With HSE06, we obtain for monoclinic potassium hexafluoroyttrate a highest phonon at Γ with LO-TO splitting of 463 cm⁻¹.
Calculations on cubic YGG (Y3Ga5O12) (No. 230) with HSE06 yield a volume of 11.6 Å³/atom. Measurements on Y3Ga5O12 (Ia-3d) find a volume of 11.55 Å³/atom (diffraction).